Computed values

compound  space group  case  functional  remark  result  experimental value
Ga4 K2 O7  P-31m, trigonal  -  r2SCAN+rVV10  -  bulk modulus 146 GPa  -
In2 O6 Sn1 Zn1  R3, rhombohedral  cobalt substitutional on indium (Co(In))  the study of a defect (r2SCAN, against HSE06's band edges)  -  defect's formation energy in mid-gap, under the growth that favours it 0.99 eV  -
Cd1 Cu2 S3 Sn1 Te1  Cm, monoclinic  (100) slab  r2SCAN+rVV10  may be polar  surface energy 0.53 J/m²  -
O13 Sc2 Te5  P-1, triclinic  -  G0W0@r2SCAN  -  calculated excess of the least direct gap over the band gap by G0W0, before the exciton 0.21 eV  -
Bi1 Na2 Sn1  Pbcm, orthorhombic  (110) slab  r2SCAN+rVV10  -  work function 2.54 eV  -
hafnium oxysulfide  P2_13, cubic  -  r2SCAN+D4  -  volume 15.2 Å³ per atom  -
Ag2 Ge1 In2 Se6  Cc, monoclinic  -  HSE06  -  calculated least direct gap 1.48 eV; calculated band gap with spin-orbit coupling 1.47 eV; density 5.48 g/cm³; energy above competing phases 14 meV/atom  optical gap 1.59 eV (single crystal, 200 K), band gap 1.55 eV (300 K, optical absorption edge)
thortveitite (Sc2Si2O7)  C2/m  (110) surface  the study of adsorption in HSE06+D4 (starting from r2SCAN's structures)  -  adsorption energy of OH by HSE06+D4 1.96 eV  -
Ge1 In1 Se1  R-3m, rhombohedral  -  r2SCAN  -  magnetic moment 0.00 μB per atom  -
Ca2 Cl1 Nb1 O4  Pbcm, orthorhombic  -  G0W0@r2SCAN, before the exciton  -  calculated band gap by G0W0, before the exciton 6.85 eV  -
Sc3 Tl1  P6_3/mmc, hexagonal  -  r2SCAN  -  shear modulus 38 GPa; Young's modulus 97 GPa  -
Ba2 Hf7 O16  R-3, rhombohedral  -  r2SCAN+rVV10  -  magnetic moment 0.00 μB per atom  -